{"formula": "Ru₂VSi", "sg": "Fm3̄m", "xc": "OFR2", "remark": "in its own antiferromagnetic order", "net spin moment [μB/atom]": 0.00}
{"formula": "Tl₃AsS₄ fangite", "xc": "SCAN", "enthalpy of formation [eV/atom]": -0.36}
{"formula": "wolframite-type MgWO4", "sg": "P2/c", "xc": "rVV10", "calculated electronic band gap [eV]": 3.21, "experiment": "band gap 4.06 eV (wolframite, monoclinic)"}
{"formula": "Mg3Al2Si3O12", "sg": "Ia-3d", "xc": "optB88-vdW", "enthalpy of formation [eV/atom]": -3.11, "experiment": "formation enthalpy -6282.1 kJ/mol, or -3.2555 eV/atom (pyrope, 298 K)"}
{"formula": "LuNi", "sg": "Pnma", "xc": "DFT-PBE", "lattice parameter a [Å]": 6.951, "unit cell dimension b [Å]": 4.064, "lattice constant c [Å]": 5.350}
{"formula": "diamond cubic Si", "sg": "Fd3̄m", "case": "r2SCAN-optimized structure", "xc": "HISS", "calculated electronic band gap [eV]": 1.42, "experiment": "band gap 1.12 eV (cubic, 298 K)"}
{"formula": "D022 VPt₃", "xc": "rVV10", "average volume per atom [Å³/atom]": 15.4, "experiment": "volume 14.36 Å³/atom (diffraction)"}
{"formula": "LaAuSb2", "sg": "P4/nmm", "xc": "RPBE", "average volume per atom [Å³/atom]": 27.4, "experiment": "volume 25.66 Å³/atom (diffraction)"}
{"formula": "xenotime YbPO₄", "xc": "vdW-DF3-opt2", "net spin moment [μB/atom]": 0.17}
{"formula": "ScSI", "sg": "Pmmn", "xc": "DFT-PBE", "average volume per atom [Å³/atom]": 33.6}
{"formula": "Ba2SmInTe5", "sg": "Cmc21", "xc": "HSE06+D3", "remark": "4f levels left out", "calculated electronic band gap [eV]": 1.34}
{"formula": "shandite Co₃Sn₂S₂", "xc": "optB88-vdW", "average volume per atom [Å³/atom]": 15.8, "experiment": "volume 15.54 Å³/atom (diffraction)"}
{"formula": "D022 VNi₃", "sg": "I4/mmm", "xc": "vdW-DF3-opt2", "lattice parameter a [Å]": 3.503, "lattice constant c [Å]": 7.156, "experiment": "a = 3.55 Å (TiAl3 type (DO22))"}
{"formula": "CoTiO3", "sg": "R-3", "xc": "LAK", "lattice parameter a [Å]": 5.098, "lattice constant c [Å]": 14.005, "experiment": "a = 5.066, c = 13.918 Å (ilmenite type, 298 K, X-ray diffraction)"}
{"formula": "Li₂B₄O₇", "sg": "I4₁cd", "xc": "r2SCAN+D3", "elastic constant C33 [GPa]": 49.3, "elastic constant C44 [GPa]": 58.3, "elastic constant C66 [GPa]": 57.6, "experiment": "C33 55.4 GPa (tetragonal), C44 58.5 GPa (tetragonal (4mm), single crystal), C66 46.7 GPa (tetragonal (4mm), single crystal)"}
{"formula": "CaAl4O7", "sg": "C2/c", "xc": "DFT-PBEsol", "average volume per atom [Å³/atom]": 12.4, "experiment": "volume 12.43 Å³/atom (diffraction)"}
{"formula": "t-ZrO₂", "xc": "r2SCAN0", "ε∞": 4.52, "experiment": "electronic permittivity 4.9 (tetragonal, orientation average)"}
{"formula": "hexagonal CdS", "xc": "DFT (LDA)", "static εr": 9.5, "experiment": "static permittivity 8.9 (300 K)"}
{"formula": "YB₄", "sg": "P4/mbm", "xc": "DFT-r2SCAN", "lattice parameter a [Å]": 7.102, "lattice constant c [Å]": 4.016, "experiment": "a = 7.086, c = 4.012 Å (tetragonal)"}
{"formula": "Na₂SO₃", "sg": "P3̄", "xc": "revTPSS", "average volume per atom [Å³/atom]": 13.5, "experiment": "volume 13.10 Å³/atom (diffraction)"}
{"formula": "Rh2TiSn", "sg": "I4/mmm", "xc": "r2SCAN+D4", "enthalpy of formation [eV/atom]": -0.80}
{"formula": "cubic perovskite KCoF₃", "xc": "r2SCAN+U", "remark": "without LO-TO splitting", "highest optical phonon frequency at Γ [cm-1]": 443, "experiment": "highest zone-centre phonon 423 cm⁻¹ (at room temperature, by infrared reflectivity, on a single crystal)"}
{"formula": "CuHg(SeO₃)₂", "sg": "P2₁/c", "xc": "r2SCAN+U", "average volume per atom [Å³/atom]": 14.8, "experiment": "volume 14.51 Å³/atom (293 K, diffraction)"}
{"formula": "Y3Fe5O12", "sg": "Ia-3d", "xc": "revPBE", "shear modulus (isotropic average) [GPa]": 63.1, "isotropic Young's modulus [GPa]": 164, "Poisson's ratio of a randomly oriented polycrystal": 0.299, "elastic constant C11 [GPa]": 218, "elastic constant C12 [GPa]": 95.5, "elastic constant C13 [GPa]": 95.5, "experiment": "shear modulus 78 GPa, Young's modulus 206 GPa, Poisson's ratio 0.295 (garnet, 298 K, Hill average of single-crystal stiffnesses), C11 269.4 GPa (single crystal, 293 K, resonance of rods), C12 110.6 GPa (298 K, ultrasonic velocities)"}